Computed values

[HSE] Al3Ga2I9S in P1: calculated minimum direct band gap = 4.22 eV
[HSE] B2O3 (boron oxide) in Imm2: calculated minimum direct band gap = 8.63 eV, crystallographic density Dx = 3.14 g/cm3, formation energy with respect to competing phases = 65 meV/atom; vs measured: B2O3 (amorphous, vitreous): density = 1.8766 g/cm³ (273 K)
[HSE] orthorhombic bismuth tantalate: calculated minimum direct band gap = 4.57 eV, bandgap calculated with spin–orbit coupling (SOC) = 4.26 eV, crystallographic density Dx = 9.05 g/cm3, formation energy with respect to competing phases = -34 meV/atom; vs measured: BiTaO4 (P-1): band gap = 2.77 eV (powder, UV-visible diffuse reflectance); BiTaO4 (phase not stated): band gap = 2.7 eV, density = 9.149 g/cm³ (from XRD lattice parameters)
[HSE] MgScGaTiO6 in R3: calculated minimum direct band gap = 5.39 eV, bandgap calculated with spin–orbit coupling (SOC) = 5.27 eV
[HSE] AlSe3Tl in Cc: calculated minimum direct band gap = 1.51 eV
[HSE] Rb2Mo3O10 in C2/c: calculated minimum direct band gap = 4.97 eV, bandgap calculated with spin–orbit coupling (SOC) = 4.90 eV
[r²SCANh] Nb3O6Sc in P6322: calculated minimum direct band gap = 1.91 eV, bandgap calculated with spin–orbit coupling (SOC) = 1.86 eV, crystallographic density Dx = 5.91 g/cm3, formation energy with respect to competing phases = -44 meV/atom
[HSE] GeO6SnSr2 in I4/m: calculated minimum direct band gap = 3.06 eV, crystallographic density Dx = 6.38 g/cm3, formation energy with respect to competing phases = 66 meV/atom
[HSE] GaGeP in P3m1: calculated minimum direct band gap = 1.54 eV
[HSE] As7K3 in Cmc21: calculated minimum direct band gap = 2.12 eV, bandgap calculated with spin–orbit coupling (SOC) = 1.81 eV
[HSE] Al4As2S3 in Pca21: calculated minimum direct band gap = 3.31 eV
[HSE] Li2CuTaS4 in P-42m: calculated minimum direct band gap = 3.66 eV
[HSE] Al4B6O15 in R3: calculated minimum direct band gap = 7.95 eV
[HSE06+D3] AlSbTe3 in R3m: calculated minimum direct band gap = 1.38 eV, crystallographic density Dx = 5.71 g/cm3, formation energy with respect to competing phases = 66 meV/atom
[HSE] MnP5Si4 in P1: calculated minimum direct band gap = 1.24 eV
[HSE] Ag2O10PTi2V in C2: calculated minimum direct band gap = 2.92 eV